Computed values

compound; symmetry; system; theory; remark; result; experimental value
NpCo2; Fd-3m; -; PBEsol; -; average volume per atom 13 A^3/atom; volume = 14.56 Å³/atom (diffraction)
Ni2InSn3; P-4m2; -; r²SCAN; -; "electronic DOS in a window of about ±0.4 eV centered on the Fermi energy 0.335 states/eV per atom; total energy with respect to the Pn-3m-ordered phase 0.977 meV atom⁻¹"; -
double perovskite Ba2CoMoO6; -; -; r²SCAN; -; "electronic DOS in a window of about ±0.2 eV centered on the Fermi energy 0.465 states/eV per atom; spin polarization around the Fermi energy -100 %; largest on-site spin moment 2.713 μ_B"; ordered moment = 2 μB (for Co, 4 K, neutron diffraction)
WRu2Ga; P4/mmm; -; MACE-MPA-0 (machine-learned potential); -; "C44 121.5 GPa; Poisson's ratio from the Hill-averaged bulk and shear moduli 0.337; longitudinal wave velocity of the polycrystalline aggregate 5.472 km s⁻¹; isotropic aggregate V_S 2.713 km s⁻¹; θ_D^el 372.6 K"; -
TaV3Ni4; Pmm2; -; PET-OMat-S (machine-learned potential); without LO-TO splitting; maximum zone-center phonon frequency (no LO-TO splitting) 318 cm^-1; -
LaCo2GeSb; P4/nmm; -; r²SCAN; -; "electronic DOS in a window of about ±0.2 eV centered on the Fermi energy 0.823 states/eV per atom; spin polarization around the Fermi energy -17.80 %; largest on-site spin moment 1.227 μ_B"; -
Li2AgF3; P-3m1; -; WC; -; calculated VBM–CBM gap 2.0 eV; -
GaB5N4P2; P-6m2; -; rVV10; -; average volume per atom 13 A^3/atom; -
MgSnS2; P4/nmm; on the lattice of MgSnSe2; PBEsol; -; "harmonic mean of the directional hole effective masses 0.167 m_0; median optical excitation energy 2.963 eV"; -
CoNi3Si8; Cmmm; +1.5% (010) biaxial strain; PBEsol; -; average volume per atom 13 A^3/atom; -
Na5HF4; C2/m; +1% biaxial strain in (010), no Poisson relaxation; PBEsol; -; "ΔE vs. the undeformed cell 0.363 meV atom⁻¹; avg. in-plane stress (+ = tension) 1.001 GPa"; -
Sr3Mg2Ag2Bi4; P-3m1; +2.4% (0001) biaxial strain; PBEsol; -; calculated VBM–CBM gap 0.0 eV; -
cubic CdS; F-43m; sheared by +1.5% between the [110] and [001] axes; PBEsol; -; effective mass of electrons 0.11 m_0; unstrained CdS (phase not stated): electron mass = 0.2 m_e (isotropic)
ScNi6Bi; P4/mmm; -; AM05; -; electronic DOS in a window of about ±0.2 eV centered on the Fermi energy 0.579 states/eV per atom; -
C28H22O2S4; P21/c; -; DD-r2SCANH; -; calculated E_g^dir 2.264 eV; -
Zr3Pd3Al2Ga; Amm2; Amm2 configuration, 50% heteroatomic pairs; PBEsol; -; "power reflection coefficient at 589 nm 58.30 %; n(589 nm) 3.575; imaginary refractive index (589 nm) 3.655; n(193 nm) 1.382; imaginary refractive index (193 nm) 2.076"; -
Zn2SnSe4; I-4; -; evGW@r2SCAN; -; calculated VBM–CBM gap 2.3 eV; -
KBiSeTe; R3m; -; RPA@r2SCAN; -; E_form -0.8 eV atom⁻¹; -
HgAsP; I212121; -; HSE06; doubtful: it includes the strain energy of another functional's geometry; E_form 0.0 eV atom⁻¹; -
ordered WTe0.75Se1.25; Cm; -; rev-vdW-DF2; -; E_form -0.3 eV atom⁻¹; -
HfMnIrSn; F-43m; -; RPA@r2SCAN; -; E_form -0.5 eV atom⁻¹; -
HfTi3C2N2; Pmmm; -; PBEsol; -; minimum optical phonon frequency ω_min at the Γ point (imaginary modes negative) 174.5 cm^-1; -
Fe3B2; P4/mbm; -; PBEsol; -; minimum optical phonon frequency ω_min at the Γ point (imaginary modes negative) 151.0 cm^-1; -
NiCo6In; P4/mmm; -; LDA; -; minimum optical phonon frequency ω_min at the Γ point (imaginary modes negative) 98.19 cm^-1; -